When Ag2CuSn (No. 225) is calculated with GGA-PBE (remark: without LO-TO splitting), the highest Γ-point phonon frequency is 134 cm-1.

We ran GGA-PBEsol on GeSi5N8 (No. 166) ((0001) in-plane biaxial strain of -0.75%) (remark: without LO-TO splitting) and found that its highest Γ-point phonon frequency is 947 cm-1.

When TiNbNi3Al3 (No. 160) is calculated with PET-OMat-S (machine-learned potential) (remark: without LO-TO splitting), the highest Γ-point phonon frequency is 324 cm-1.

We ran r²SCAN on a sheet of WMoS2Se2 (+1.6% uniaxial strain along a shortest lattice vector) (remark: without LO-TO splitting) and found that its highest Γ-point phonon frequency is 405 cm-1.

When KMgH3 (No. 221) is calculated with r²SCAN (remark: without LO-TO splitting), the highest Γ-point phonon frequency is 1214 cm-1.

When Hg2CuP (Cmcm) is calculated with PET-OMat-S (machine-learned potential) (remark: doubtful: it relaxed to a cell whose proportions differ from the given one's by over 8%; without LO-TO splitting), the highest Γ-point phonon frequency is 319 cm-1.

When LuH3O3 (P63) is calculated with GGA-PBEsol (remark: without LO-TO splitting), the highest Γ-point phonon frequency is 3606 cm-1.

We ran GFN1-xTB (tight binding) on Ge11Sn (No. 156) (remark: without LO-TO splitting) and found that its highest Γ-point phonon frequency is 242 cm-1.

When Ba2RuTaO6 (No. 123) is calculated with MACE-MPA-0 (machine-learned potential) (remark: without LO-TO splitting), the highest Γ-point phonon frequency is 615 cm-1.

We ran PET-MAD-S 1.6+D3(BJ) (machine-learned potential) on cubic perovskite CsCaCl3 (Pm-3m) (remark: without LO-TO splitting) and found that its highest Γ-point phonon frequency is 284 cm-1.

We ran DFT-LDA on half-Heusler YPtBi (+1.6% axial strain along [001] at fixed cross-section) (remark: without LO-TO splitting) and found that its highest Γ-point phonon frequency is 167 cm-1.

When GaAlSb2 (No. 156) ((11-20) in-plane biaxial strain of +2%) is calculated with GGA-PBEsol (remark: without LO-TO splitting), the highest Γ-point phonon frequency is 303 cm-1.

When TaNbAsP (No. 44) is calculated with PET-OMat-S (machine-learned potential) (remark: without LO-TO splitting), the highest Γ-point phonon frequency is 367 cm-1.

When HfZrW2Nb2 (No. 44) is calculated with SevenNet-0 (machine-learned potential) (remark: without LO-TO splitting), the highest Γ-point phonon frequency is 156 cm-1.

When a 2D sheet of PtTe2 is calculated with PET-OMAD-S+D3(BJ) (machine-learned potential) (remark: without LO-TO splitting), the highest Γ-point phonon frequency is 193 cm-1.

When WMoSe4 (No. 187) ((0001) in-plane biaxial strain of -1.5%) is calculated with PBE+D3(BJ) (remark: without LO-TO splitting), the highest Γ-point phonon frequency is 353 cm-1.

When Li2VBiO6 (No. 146) is calculated with MACE-MPA-0 (machine-learned potential) (remark: without LO-TO splitting), the highest Γ-point phonon frequency is 713 cm-1.

When SrPbTi2O6 (I-42m) is calculated with MACE-MPA-0 (machine-learned potential) (remark: without LO-TO splitting), the highest Γ-point phonon frequency is 773 cm-1.

When LuGa3O6 (No. 8) is calculated with MACE-MPA-0 (machine-learned potential) (remark: without LO-TO splitting), the highest Γ-point phonon frequency is 745 cm-1.

When Zn4SeS3 (No. 215) (at a pressure of 15 GPa) is calculated with GGA-PBEsol (remark: without LO-TO splitting), the highest Γ-point phonon frequency is 389 cm-1.

When GaSb (with the lattice vectors of InSb) is calculated with r2SCAN+D3(BJ) (remark: without LO-TO splitting), the highest Γ-point phonon frequency is 176 cm-1. When unstrained GaSb (zinc blende, F-43m) is measured, the highest zone-centre phonon is 225.6 cm⁻¹ (Raman scattering).

When Pt3Cd3ZnSn (No. 25) is calculated with PET-OMat-S (machine-learned potential) (remark: without LO-TO splitting), the highest Γ-point phonon frequency is 188 cm-1.

We ran Stillinger-Weber (force field) on Zn6STe5 (No. 115) (remark: without LO-TO splitting) and found that its highest Γ-point phonon frequency is 403 cm-1.

When BaTiTe2H2 (No. 25) ((100) in-plane biaxial strain of +0.75%) is calculated with GGA-PBE (remark: without LO-TO splitting), the highest Γ-point phonon frequency is 1280 cm-1.

We ran PET-MAD-S 1.6 (machine-learned potential) on Sr4AlSbO8 (No. 12) (remark: without LO-TO splitting) and found that its highest Γ-point phonon frequency is 797 cm-1.

We ran PET-MAD-S 1.6 (machine-learned potential) on KClF2 (No. 166) (remark: without LO-TO splitting) and found that its highest Γ-point phonon frequency is 480 cm-1.

When SiSn (No. 164) is calculated with GFN1-xTB (tight binding) (remark: without LO-TO splitting), the highest Γ-point phonon frequency is 411 cm-1.

When Ir5NiGe3Si3 (Imm2) is calculated with SevenNet-l3i5 (machine-learned potential) (remark: without LO-TO splitting), the highest Γ-point phonon frequency is 394 cm-1.

When SiGe (No. 166) ((11-20) plane strained biaxially by -1.5%, remaining dimensions unchanged) is calculated with Tersoff (force field) (remark: without LO-TO splitting), the highest Γ-point phonon frequency is 526 cm-1. In the lab, Si0.5Ge0.5 (diamond-type random alloy, Fd-3m) shows a highest zone-centre phonon of 490 cm⁻¹ (film, 300 K, Raman scattering).

We ran DFT-LDA on α′-Ag3In (No. 221) (remark: without LO-TO splitting) and found that its highest Γ-point phonon frequency is 176 cm-1.

When Cs2AgYBr6 (No. 123) is calculated with PET-OMat-S (machine-learned potential) (remark: without LO-TO splitting), the highest Γ-point phonon frequency is 208 cm-1.

We ran GGA-PBEsol on Ni3Sb (No. 221) (remark: without LO-TO splitting) and found that its highest Γ-point phonon frequency is 275 cm-1.